{"formula": "InSiTe₃", "sg": "P3̄1m", "case": "Se on the In site", "xc": "the study of a defect in HSE06 (with r²SCAN+rVV10's lattice and size correction)", "defect's donor level by HSE06, below the conduction-band bottom [eV]": 0.35, "defect's acceptor level by HSE06, above the valence-band top [eV]": 0.75, "defect's deepest level by HSE06, from the nearer band edge [eV]": 0.35}
{"formula": "Ni3Cu", "sg": "I4/mmm", "xc": "r²SCAN", "density [g/cm³]": 9.29, "energy above competing phases [meV/atom]": 41, "cohesive energy [eV/atom]": 4.42, "states at Fermi level [per eV per atom]": 0.84}
{"formula": "Tl₄Nb₄O₁₃", "sg": "R3m", "xc": "r²SCAN+rVV10", "largest atomic moment [μB]": 0.56, "magnetisation [T]": 0.08, "size of the spin polarisation at Fermi level [%]": 14}
{"formula": "ZrTa₃B₄", "sg": "Pm3̄m", "xc": "a learned potential, on a structure that the potential relaxed and DFT didn't", "volume by a learned potential, on a structure that it relaxed and DFT didn't [Å³ per atom]": 12.43, "formation energy by a learned potential, on a structure that it relaxed and DFT didn't [eV per atom]": -0.646, "energy above rivals by a learned potential, on a structure that it relaxed and DFT didn't [meV per atom]": 209}
{"formula": "Mg₂HgSe₃", "sg": "Cc", "case": "As on the Se site", "xc": "the study of a defect (r²SCAN+rVV10, against HSE06's band edges, with one trapped carrier's self-interaction removed)", "defect's formation energy in mid-gap, under the growth that favours it [eV]": 1.48}
{"formula": "AgAsS₂", "sg": "R3̄", "case": "gap: HSE06, wavelength: 589, thickness: 500", "measured": "refractive index = 2.6 (trechmannite, at 671 nm, lithium light), size of the birefringence = 0.05 (trechmannite, at 589 nm)", "xc": "r²SCAN+rVV10 with independent particles and HSE06's gap, at long wavelengths", "long-wave refractive index by independent particles": 2.85, "long-wave birefringence by independent particles": 0.345}
{"formula": "NbCuSi₂ (0 0 1) surface", "sg": "P4/nmm", "xc": "RPA, on RPBE's structures", "adsorption energy of CO in the RPA [eV]": -0.61}
{"formula": "rutile-type zirconium dioxide", "xc": "r²SCAN+rVV10", "net magnetic moment [μB per atom]": 0.00}
{"formula": "CdPt2Se3", "sg": "P-3m1", "xc": "r²SCAN", "formation energy [eV per atom]": -0.50}
{"formula": "Ba₃ZnSb₂O₉ (0001) surface", "sg": "P6₃/mmc", "xc": "r²SCAN", "surface energy [J/m²]": 0.93}
{"formula": "Bi₂₄NbSb₇S₄₈", "sg": "P1", "xc": "r²SCAN+rVV10", "formation energy [eV per atom]": -0.40}
{"formula": "scheelite-type barium tungstate", "sg": "I4₁/a", "measured": "bulk modulus = 52 GPa (scheelite, 300 K, powder x-ray diffraction under pressure)", "xc": "r²SCAN", "bulk modulus [GPa]": 63}
{"formula": "strontium metasilicate", "sg": "P1̄", "xc": "r²SCAN+rVV10", "shear modulus [GPa]": 38, "Young's modulus [GPa]": 97}
{"formula": "Pb₅Bi₂S₈", "sg": "P3̄m1", "xc": "HSE", "calculated least direct gap [eV]": 0.93, "calculated band gap with spin-orbit coupling [eV]": 0.43}
{"formula": "calcium bismuth niobate", "sg": "Cmc2₁", "xc": "r²SCAN", "shear modulus [GPa]": 57, "Young's modulus [GPa]": 137}
{"formula": "GdCo₂B₂C", "sg": "I4/mmm", "xc": "r²SCAN", "formation energy [eV per atom]": -0.38}
{"formula": "CuBe₂GaS₄ (1 0 2) surface", "sg": "I4̄2m", "xc": "r²SCAN", "ionization potential [eV]": 5.31}
{"formula": "Mg3ZnSe4", "sg": "Pmn21", "case": "(010) surface", "xc": "r²SCAN+rVV10", "ionization potential [eV]": 6.41}
{"formula": "Li₂LaCu₄", "sg": "I4/mmm", "xc": "r²SCAN", "formation energy [eV per atom]": -0.07}
{"formula": "YHf₃N", "sg": "Pmn2₁", "xc": "r²SCAN", "shear modulus [GPa]": 54, "Young's modulus [GPa]": 137}
{"formula": "Li₂In₃SbO₈", "sg": "R3̄m", "xc": "HSE", "calculated band gap [eV]": 3.69}
{"formula": "LaMn₆Ge₆", "sg": "Cmmm", "xc": "r²SCAN", "net magnetic moment [μB per atom]": 0.00}
{"formula": "ε-FeSi-type nickel monosilicide (2 1 0) surface", "case": "treated as non-magnetic", "measured": "NiSi (Pnma): work function = 4.82 eV", "xc": "GGA-PBEsol", "work function [eV]": 4.78}
{"formula": "Ta₂Te₃", "sg": "C2/m", "xc": "r²SCAN+rVV10", "barrier to sliding [meV/Å²]": 2.24, "barrier to sliding, at the harder gap if there are two [meV/Å²]": 2.24}
{"formula": "Sr₃Ge₂O₇", "sg": "I4/mmm", "xc": "HSE", "calculated band gap [eV]": 3.44}
{"formula": "PtPb (202̄1) surface", "sg": "P6₃/mmc", "xc": "r²SCAN", "work function [eV]": 4.24}
{"formula": "zirconium diarsenide", "sg": "Pnma", "xc": "r²SCAN", "net magnetic moment [μB per atom]": 0.00}
{"formula": "Nb₃Te₂", "sg": "I4/mmm", "xc": "r²SCAN+D4", "volume [Å³ per atom]": 22.8}
{"formula": "NiNb₄S₈ (0001) surface", "sg": "P6₃/mmc", "xc": "RPBE", "adsorption energy of whole H2O in RPBE [eV]": -0.63}
{"formula": "ScCu₄Sn (1 0 0) surface", "sg": "F4̄3m", "case": "slab: large", "xc": "r²SCAN", "adsorption energy of F by r2SCAN [eV]": -2.478}
{"formula": "HfTi2N4", "sg": "Cmcm", "case": "interstitial He", "xc": "r²SCAN", "remark": "in a cell of 28 atoms", "binding energy of one added He atom [eV]": -3.01, "volume that one added He atom takes up [Å³]": 9.1}
{"formula": "VB2O4", "sg": "C2/c", "xc": "HSE", "formation energy [eV per atom]": -2.54}